According to r2SCAN+D3(BJ)-ATM, a (0001) slab of ZrSc3 [P63/mmc] (7.6-Å-thick slab) has a work function of 3.82 eV.
At the r2SCAN level, the Ir_Pd defect (10-fold site) in Pd2Co2Ti3As4 [Pm] (1/6 substitution) shows a ΔE_sub of 0.50 eV.
According to HSE06, a (110) slab of ordered MgIn0.8Al0.2 [P4/mmm] (8.9-Å-thick slab) has a computed E_gap of 0.00 eV.
At the MS-PBEl level, the Hf_Y defect in Sc6Y2O [Fm-3m] (1/8 substitution) shows a density of electronic states g(E) within roughly 0.4 eV on either side of the Fermi level of 1.434 states/eV per atom.
At the PBEsol level, NiIr3Fe4 [C2/m] (remark: not the ground state) shows a cell parameter a of 5.200 Å, a b of 5.197 Å and a unit cell dimension c of 7.631 Å.
According to HSE06, the Ni_Pt defect (site 1 of 2) in Al16Pt7Ti6 [Fm-3m] (1/7 substitution) has a density of electronic states g(E) within roughly 0.4 eV on either side of the Fermi level of 0.238 states/eV per atom.
According to TM, Zr2Ta2WC5 [C2/m] has a density of electronic states g(E) within roughly 0.4 eV on either side of the Fermi level of 0.280 states/eV per atom.
According to HSE12, Ag5Pt6 [C2/m] has a computed E_gap of 0.00 eV.
At the PBEsol level, a (001) slab of MgS2 [Pa-3] (12.1-Å-thick slab) shows a surface energy per unit area of 0.47 J/m^2.
At the rVV10 level, a sheet of At2Br [C2] (3 layers) shows a harmonic mean of the directional hole effective masses of 0.891 mₑ.
According to BEEF-vdW, the (110) surface of Ti2TaZn [P4/mmm] (4.5 Å film) has a work function of 4.38 eV.
According to PBEsol, La3UAs4 [Pm-3m] has a mean atomic volume of 27.1 Å³ per atom.
At the r2SCAN level, a (10-11) slab of In2Li3 [R-3m] (11.7-Å-thick slab) shows a density of electronic states g(E) within roughly 0.2 eV on either side of the Fermi level of 0.291 states/eV per atom.
According to HSE06, a (100) slab of NaCsSb [I4/mmm] (8.2-Å-thick slab) (remark: doubtful: this k-mesh is coarse for a metal) has a work function of 2.70 eV.
According to HSE06, a (010) slab of ordered PbS0.5Se0.5 [Fmmm] (15.0-Å-thick slab) has a computed lowest direct band-gap energy E_dir of 1.306 eV. When bulk PbS0.5Se0.5 (alloy, Fm-3m) is measured, the band gap is 0.33 eV (300 K).
At the r2SCAN level, Ca3Au8Si3 [P-1] shows a density of electronic states g(E) within roughly 0.4 eV on either side of the Fermi level of 0.343 states/eV per atom.
At the AM05+U level, CoHgC4N4S4 [I-4] shows a highest spin magnetic moment among all atomic sites of 2.725 Bohr magnetons.
According to GAM, the (110) surface of HfFeB4 [Cmmm] (11.1 Å film) has a work function of 5.34 eV.
At the r2SCAN level, the neutral V_Rh defect (next to 8 Rh and 4 Ru) in Pd2Rh5Ru [I4/mmm] (32-atom supercell, referenced to the pure elements) shows a formation enthalpy of 2.23 eV.
According to EAM (force field), a (11-20) slab of NiPdPtFe [R3m] (8.0-Å-thick slab) has a surface energy per unit area of 2.23 J/m^2.
According to HSE12s, the Ge_Si defect (next to 3 Co, 4 Hf, 1 Nb and 1 Si) in CoNbHfSi2 [C2/m] (1/12 substitution) has a density of electronic states g(E) within roughly 0.4 eV on either side of the Fermi level of 0.364 states/eV per atom.
According to HSE06, a (010) film of Sc3Sb2Te (about 12 Å thick ({110} on the underlying cubic axes), with Bi for the outermost Sb) has a computed E_gap of 0.00 eV.
At the r2SCAN+SOC level, ordered In0.625Ga0.375P [Cm] shows a computed maximum gap around the Fermi energy of 0.992 eV and a computed electronic gap between occupied and empty levels of 0.992 eV.
According to PBEsol, a neutral S vacancy (site 6 of 6) in Cd4Hg3S6Se [R3m] (42-atom cell, from the pure elements) has a formation enthalpy of 1.99 eV.